Computed values

HSE06@PBE run on AlSe, sheet, -2% biaxial strain in its plane finished: computed smallest direct gap = 3.475 eV
GW (G₀W₀@PBE) run on TaNbO5 (Pm) finished: computed smallest direct gap = 3.662 eV
r²SCAN run on MgHg2STe2 (Cm), at 1.5 GPa finished: computed smallest direct gap = 0.518 eV
r2SCAN+D3(BJ) run on C5H4N2O2 (P21/m), -3% uniaxial strain along [010], other dimensions held finished: computed smallest direct gap = 3.094 eV
HSE run on α-AgGaO2 (R-3m), +2.25% biaxial strain in the (0001) plane finished: computed smallest direct gap = 3.431 eV, energy relative to the unstrained cell = 10.92 meV/atom, mean in-plane stress, positive in tension = 6.382 GPa; vs experiment: unstrained AgGaO2 (Pna21): band gap 2.2 eV (powder)
HSE run on PbAl2O4 (P21/m), on the lattice of CaAl2O4 finished: computed smallest direct gap = 4.326 eV
HLE17 run on PbHg3S3Te (R3m) finished: computed smallest direct gap = 0.575 eV
r²SCAN run on AuNaS (Cmcm), on the lattice of AuCuS finished: computed smallest direct gap = 2.229 eV
B1WC run on Hf2N2BrI (Pmm2) finished: computed smallest direct gap = 2.747 eV
DD-RSH-CAM run on SnH2F2 (C2/c), at 1 GPa finished: computed smallest direct gap = 8.475 eV
vdW-DF3-opt1 run on LiCdBr3 (C2/m) finished: computed smallest direct gap = 2.644 eV
HSE06+D3 run on AuS2Cl (C2221), -1% uniaxial strain along [100] finished: computed smallest direct gap = 1.883 eV, median energy of the optical transitions = 3.245 eV, energy relative to the unstrained cell = 0.882 meV/atom, uniaxial stress, positive in tension = -1.071 GPa